Calculated properties

HSE06 gives tetragonal HfRh4Cu2Si [P4/mmm] an incompressibility of 220 GPa. LDA gives Mg2Cu [Fm-3m] (on the lattice of Mg2Ni) an incompressibility of 70 GPa. HSE06 gives trigonal Rh2Al2Si [P-3m1] (in the unit cell of Co2Al2Si) an incompressibility of 354 GPa. PET-OMat-S (machine-learned potential) gives monoclinic Fe2Ir4Cu3 [C2/m] an incompressibility of 123 GPa. PET-OMat-S (machine-learned potential) gives hexagonal LaFe2Ga [P6_3/mmc] an incompressibility of 84 GPa. PET-MAD-S 1.6 (machine-learned potential) gives Ge13C3 [R3m] an incompressibility of 87 GPa. r2SCAN+rVV10 gives rhombohedral SnPbAs2 [R3m] (in the unit cell of SnSbAs2) an incompressibility of 34 GPa. PET-OMat-S (machine-learned potential) gives trigonal HfZrNbN3 [P3m1] an incompressibility of 255 GPa. r²SCAN gives orthorhombic NbMoIr2Co4 [Amm2] an incompressibility of 253 GPa. r²SCAN gives Co4PdNi [P-6m2] an incompressibility of 212 GPa. HSE06 predicts that cubic Ti6PtIn [Pm-3] has an incompressibility of 146 GPa. PET-MAD-S 1.6 (machine-learned potential) predicts that cubic In2SnF6 [Fm-3m] has an incompressibility of 25 GPa. r²SCAN predicts that rhombohedral Cd3S2Se [R3m] has an incompressibility of 57 GPa. BLYP+D3 gives trigonal GeGaPSe [P3m1] an incompressibility of 36 GPa. MACE-MPA-0 (machine-learned potential) predicts that monoclinic HfSnPtTe6 [Cm] has an incompressibility of 14 GPa. MACE-MPA-0 (machine-learned potential) gives orthorhombic MnCo [Pnma] an incompressibility of 133 GPa. MACE-MPA-0 (machine-learned potential) gives cubic Pt7Ag [Fm-3m] an incompressibility of 227 GPa. r²SCAN predicts that tetragonal NiPt5Cu4 [P4/mmm] has an incompressibility of 218 GPa. GGA-PBEsol gives monoclinic ordered In0.1Ga0.1Al0.8As0.4P0.6 [Pm] an incompressibility of 78 GPa. HSE06 gives cubic RhIn2 [Fm-3m] an incompressibility of 105 GPa. HISS predicts that full-Heusler TiRu2Al has an incompressibility of 247 GPa. PET-OMAD-S (machine-learned potential) predicts that orthorhombic K2PdS2 [Cmc2_1] has an incompressibility of 34 GPa. EAM (force field) predicts that orthorhombic Fe6Pt5Ni [Immm] has an incompressibility of 194 GPa. LDA gives IrTeBr [P3m1] an incompressibility of 38 GPa. HSE06 gives tetragonal Sc5PdGe4 [P4/mmm] an incompressibility of 90 GPa. PET-MAD-S 1.6 (machine-learned potential) predicts that orthorhombic ordered Cd0.6Mg0.4S0.8Se0.2 [Imm2] has an incompressibility of 76 GPa. PET-OMat-S (machine-learned potential) gives trigonal Fe9Al3O2 [P-3m1] an incompressibility of 62 GPa. PET-MAD-S 1.6 (machine-learned potential) predicts that Ba5CuZn4 [P4/mmm] has an incompressibility of 24 GPa. r²SCAN predicts that tetragonal CsAuO [I4/mmm] has an incompressibility of 27 GPa. LDA gives orthorhombic KTl3I4 [Cmmm] an incompressibility of 21 GPa. GGA-PBEsol predicts that rhombohedral YCuF6 [R-3] has an incompressibility of 19 GPa. vdW-DF-cx predicts that rhombohedral CrO2 [R3m] (in the unit cell of MoO2) (remark: doubtful: the result may have an error that comes from the set-up or the analysis) has an incompressibility of 30 GPa. Experimentally, CrO2 (P42/mnm) has a bulk modulus of 235 GPa (powder, high-pressure X-ray diffraction).